Compound & Space group & Case & experiment & Method & Remark & Result \\
\hline
KTl2TaO4 & #8 & - & - & r2SCAN meta-GGA & - & lattice constant a 10.53 Å; lattice constant b 6.361 Å; lattice constant c 5.944 Å; density 6.767 g/cm³; mean distance to the nearest neighbour 2.102 Å; β of the conventional cell 121.4 ° \\
Al2B4N3P3 & #21 & -1.5% uniaxial strain parallel to [100] & - & r2SCAN meta-GGA & - & lattice constant a 4.436 Å; lattice constant b 13.45 Å; lattice constant c 4.090 Å; density 3.159 g/cm³; mean distance to the nearest neighbour 1.765 Å; shortest distance from P to its first shell of neighbours 2.000 Å \\
W2GaSi3 & #99 & - & - & r2SCAN meta-GGA & - & lattice constant a 3.216 Å; lattice constant c 8.038 Å; density 10.42 g/cm³; mean distance to the nearest neighbour 2.610 Å \\
Cd5STe4 & R3m & +1.6% uniaxial strain along [1-100] & - & HSE06 hybrid DFT & - & lattice constant a 4.594 Å; lattice constant c 55.53 Å; density 5.485 g/cm³; mean distance to the nearest neighbour 2.753 Å; shortest distance from Cd to its first shell of neighbours 2.549 Å; longest distance from Cd to its first shell of neighbours 2.838 Å \\
monoclinic CaC2-III & - & - & a = 7.226, b = 3.853, c = 7.376 Å (X-ray powder diffraction refinement, on the paper's own axes), density 2.17 g/cm³ (III, X-ray density) & r2SCAN meta-GGA & - & lattice constant a 7.169 Å; lattice constant b 3.824 Å; lattice constant c 7.395 Å; density 2.197 g/cm³; mean distance to the nearest neighbour 1.688 Å; β of the conventional cell 107.0 ° \\
Au3Ag2 & C2/m & -2.4% biaxial strain in the (001) plane & - & r2SCAN meta-GGA & - & lattice constant a 9.396 Å; lattice constant b 2.842 Å; lattice constant c 7.240 Å; density 15.55 g/cm³; mean distance to the nearest neighbour 2.842 Å; shortest distance from Ag to its first shell of neighbours 2.842 Å \\
β-BaZrF6 & - & (001) in-plane biaxial strain of +1.5% & BaZrF6 (Cmme): a = 7.681, b = 11.357, c = 5.511 Å (293 K, diffraction, on the paper's own axes) & HSE06 hybrid DFT & - & lattice constant a 7.785 Å; lattice constant b 11.55 Å; lattice constant c 5.457 Å; density 4.636 g/cm³; mean distance to the nearest neighbour 2.160 Å; shortest distance from Zr to its first shell of neighbours 2.026 Å \\
Ba2LaRuO6 & R-3 & -0.75% biaxial strain in the (0001) plane & - & HSE06 hybrid DFT & not the ground state & lattice constant a 6.016 Å; lattice constant c 14.77 Å; density 6.569 g/cm³; mean distance to the nearest neighbour 2.147 Å; shortest distance from Ba to its first shell of neighbours 2.756 Å; longest distance from Ba to its first shell of neighbours 3.040 Å \\
Cs2CaCd2Te4 & #12 & - & - & r2SCAN meta-GGA & - & lattice constant a 17.53 Å; lattice constant b 4.658 Å; lattice constant c 9.013 Å; density 4.947 g/cm³; mean distance to the nearest neighbour 3.100 Å; β of the conventional cell 108.2 ° \\
ilmenite-type MgGeO3 & - & - & a = 4.933, c = 13.734 Å (ilmenite type, high-pressure phase), density 4.97 g/cm³ (ilmenite) & rev-vdW-DF2 & - & lattice constant a 4.984 Å; lattice constant c 13.80 Å; density 4.866 g/cm³; mean distance to the nearest neighbour 1.910 Å; shortest distance from Mg to another atom 2.027 Å \\
Co3Ge & Pm-3m & - & - & r2SCAN meta-GGA & doubtful: the cells may be in different spin or electronic states, so their differences needn't come from the stated change & lattice constant a 3.594 Å; density 8.924 g/cm³; mean distance to the nearest neighbour 2.541 Å; mean distance from Ge to its 12 nearest neighbours 2.541 Å \\
Zr2AgAuZn2 & #187 & 2.5 GPa & - & r2SCAN meta-GGA & - & lattice constant a 4.526 Å; lattice constant c 5.868 Å; density 9.857 g/cm³; mean distance to the nearest neighbour 2.710 Å; shortest distance from Ag to its first shell of neighbours 2.613 Å; longest distance from Ag to its first shell of neighbours 3.004 Å \\
SrCu2O2 & I41/amd & +2% uniaxial strain along [001] & unstrained SrCu2O2 (I41/amd): a = 5.469, c = 9.826 Å (powder), density 5.51 g/cm³ (single crystal, direct density measurement) & r2SCAN meta-GGA & - & lattice constant a 5.408 Å; lattice constant c 9.991 Å; density 5.608 g/cm³; mean distance to the nearest neighbour 1.972 Å; shortest distance from Sr to its first shell of neighbours 2.498 Å; longest distance from Sr to its first shell of neighbours 2.704 Å \\
Nb3Mo3SnGe & #146 & - & - & r2SCAN meta-GGA & - & lattice constant a 7.228 Å; lattice constant c 8.871 Å; density 9.407 g/cm³; mean distance to the nearest neighbour 2.598 Å \\
Mg2Zn3O5 & #119 & 1.5 GPa & - & r2SCAN meta-GGA & - & lattice constant a 3.219 Å; lattice constant c 22.63 Å; density 4.601 g/cm³; mean distance to the nearest neighbour 1.963 Å; shortest distance from Zn to its first shell of neighbours 1.970 Å; longest distance from Zn to its first shell of neighbours 1.974 Å \\
WPt2 & #71 & -0.75% uniaxial strain parallel to [100] & - & r2SCAN meta-GGA & - & lattice constant a 2.750 Å; lattice constant b 3.973 Å; lattice constant c 8.300 Å; density 21.02 g/cm³; mean distance to the nearest neighbour 2.722 Å; shortest distance from W to its first shell of neighbours 2.750 Å \\
orthorhombic WSnO4 & - & (001) in-plane biaxial strain of +1.5% & WSnO4 (Pnna): a = 5.627, b = 11.649, c = 4.997 Å (diffraction, on the paper's own axes) & HSE06 hybrid DFT & - & lattice constant a 5.734 Å; lattice constant b 11.88 Å; lattice constant c 4.979 Å; density 7.177 g/cm³; mean distance to the nearest neighbour 1.883 Å; shortest distance from Sn to its first shell of neighbours 2.190 Å \\
In5GaAs3PSb2 & #1 & (010) in-plane biaxial strain of -2.4% & - & r2SCAN meta-GGA & - & lattice constant a 6.003 Å; lattice constant b 6.301 Å; lattice constant c 9.476 Å; density 5.581 g/cm³; mean distance to the nearest neighbour 2.565 Å; shortest distance from Ga to its first shell of neighbours 2.405 Å \\
Te2Se & #160 & - & - & r²SCAN+D3(BJ) & - & lattice constant a 4.063 Å; lattice constant c 19.40 Å; density 6.001 g/cm³; mean distance to the nearest neighbour 2.895 Å; shortest distance from Te to its first shell of neighbours 2.841 Å; longest distance from Te to its first shell of neighbours 3.002 Å \\
ScGeSbTe4 & #160 & (0001) in-plane biaxial strain of +1.5% & - & r²SCAN+rVV10 & - & lattice constant a 4.235 Å; lattice constant c 41.30 Å; density 5.823 g/cm³; mean distance to the nearest neighbour 2.910 Å; shortest distance from Ge to its first shell of neighbours 2.827 Å; longest distance from Ge to its first shell of neighbours 2.827 Å \\
Ca4BiTeSBr & I-4m2 & - & - & r2SCAN meta-GGA & - & lattice constant a 6.197 Å; lattice constant c 12.42 Å; density 4.238 g/cm³; mean distance to the nearest neighbour 2.993 Å \\
GeSiO4 & #47 & - & - & r2SCAN meta-GGA & - & lattice constant a 2.770 Å; lattice constant b 6.079 Å; lattice constant c 6.096 Å; density 5.330 g/cm³; mean distance to the nearest neighbour 1.811 Å \\
Sn2GeSi & #115 & (001) in-plane biaxial strain of -1.5% & - & r2SCAN meta-GGA & - & lattice constant a 4.229 Å; lattice constant c 6.135 Å; density 5.116 g/cm³; mean distance to the nearest neighbour 2.605 Å; shortest distance from Sn to its first shell of neighbours 2.597 Å; longest distance from Sn to its first shell of neighbours 2.628 Å \\
Ba2Tl2O5 & #46 & (001) in-plane biaxial strain of +2.4% & - & r2SCAN meta-GGA & - & lattice constant a 17.62 Å; lattice constant b 6.434 Å; lattice constant c 5.932 Å; density 7.541 g/cm³; mean distance to the nearest neighbour 2.286 Å; shortest distance from Ba to its first shell of neighbours 2.683 Å \\
TiAu2 & #10 & - & - & r2SCAN meta-GGA & - & lattice constant a 4.253 Å; lattice constant b 3.936 Å; lattice constant c 6.531 Å; density 14.19 g/cm³; mean distance to the nearest neighbour 2.816 Å; mean distance from Au to its 12 nearest neighbours 2.907 Å \\
GeS2 & #122 & -2.4% uniaxial strain parallel to [110] & unstrained GeS2 (II, I-42d): a = 5.48, c = 9.14 Å; unstrained GeS2 (orthorhombic, Fdd2): density 2.94 g/cm³ (single crystal) & r2SCAN meta-GGA & - & lattice constant a 5.578 Å; lattice constant c 9.178 Å; density 3.181 g/cm³; mean distance to the nearest neighbour 2.226 Å; shortest distance from Ge to its first shell of neighbours 2.226 Å; longest distance from Ge to its first shell of neighbours 2.227 Å \\
BaSrTe2 & #123 & 3 GPa & - & r2SCAN meta-GGA & - & lattice constant a 4.755 Å; lattice constant c 6.724 Å; density 5.244 g/cm³; mean distance to the nearest neighbour 3.362 Å; shortest distance from Sr to its first shell of neighbours 3.362 Å; longest distance from Sr to its first shell of neighbours 3.362 Å \\
D022 Pd3In & - & - & a = 4.1, c = 7.476 Å & r2SCAN meta-GGA & - & lattice constant a 4.124 Å; lattice constant c 7.522 Å; density 11.27 g/cm³; mean distance to the nearest neighbour 2.791 Å \\
Ti5S2Se6Te2 & #156 & (0001) in-plane biaxial strain of +2% & - & r²SCAN+rVV10 & - & lattice constant a 3.626 Å; lattice constant c 30.55 Å; density 4.927 g/cm³; mean distance to the nearest neighbour 2.556 Å; shortest distance from Se to its first shell of neighbours 2.524 Å; longest distance from Se to its first shell of neighbours 2.594 Å \\
CdZn4SeTe4 & #160 & (10-10) in-plane biaxial strain of +1.2% & - & HSE06 hybrid DFT & - & lattice constant a 4.321 Å; lattice constant c 54.03 Å; density 5.435 g/cm³; mean distance to the nearest neighbour 2.633 Å; shortest distance from Se to its first shell of neighbours 2.487 Å; longest distance from Se to its first shell of neighbours 2.617 Å \\
GeSi7C2 & #160 & - & - & DFT (PBEsol) & - & lattice constant a 3.543 Å; lattice constant c 44.69 Å; density 3.007 g/cm³; mean distance to the nearest neighbour 2.118 Å; shortest distance from Si to its first shell of neighbours 1.892 Å; longest distance from Si to its first shell of neighbours 2.341 Å \\
LaYCN2O2 & #156 & 5 GPa & - & HSE06 hybrid DFT & - & lattice constant a 3.799 Å; lattice constant c 8.190 Å; density 4.864 g/cm³; mean distance to the nearest neighbour 1.813 Å; shortest distance from N to its first shell of neighbours 1.218 Å; longest distance from N to its first shell of neighbours 1.221 Å \\